Compound, Space group, Case, experimental value, Functional, Remark, Result
NbRu, P4/mmm, at 20 GPa, -, DFT (PBE), "doubtful: the average over energy may be far from the value at the Fermi level itself, and can even change the other way", D(E) averaged from about 0.2 eV below to about 0.2 eV above E_F 1.080 states/eV per atom
Fe₂BiTiO₆, R3, -, -, WC, doubtful: it includes the strain energy of another functional's geometry, ΔH_f -1.7 eV per atom
Ga₂Mg₂O₅, P2₁/m, -, -, DFT (PBE), -, ΔH_f -2.2 eV per atom
NaBrF, I4/mmm, -, -, PBE0, -, theoretical bandgap 2.7 eV
Mn₂YBaO₅, P4/mmm, under uniaxial strain of -1.2% in the [001] direction, unstrained Mn2YBaO5 (P4/nmm): volume 13.08 Å³/atom (diffraction), DFT (PBEsol), not the ground state, cell volume per atom 12 Å3/atom
Ge₃Si₅, Cm, under uniaxial strain of +1.5% in the [100] direction, -, DFT (PBEsol), -, lattice parameter a 13.12 Å; b lattice parameter 3.898 Å; unit cell dimension c 6.730 Å; theoretical density 3.513 g cm⁻³; average nearest-neighbour interatomic distance 2.382 Å; minimum first-shell distance around Si 2.373 Å
Mn2PCl, P3m1, spins alternating (0001) planes, -, TPSS, doubtful: it includes the strain energy of another functional's geometry, energy relative to the FM-initialized state 103.2 meV per Mn atom
quartz (silicon dioxide), P3₁21, "(112̄0) biaxial strain, ε = +2%", "unstrained SiO2 (alpha-quartz, P3121): a = 4.913, c = 5.405 Å (powder XRD); unstrained SiO2 (β-quartz (low-temperature form, trigonal), P3121): density 2.65 g/cm³ (293 K)", DFT (PBE), -, lattice parameter a 5.093 Å; unit cell dimension c 5.617 Å; theoretical density 2.397 g cm⁻³; average nearest-neighbour interatomic distance 1.625 Å; minimum first-shell distance around O 1.624 Å; d_max from O to its first coordination shell 1.628 Å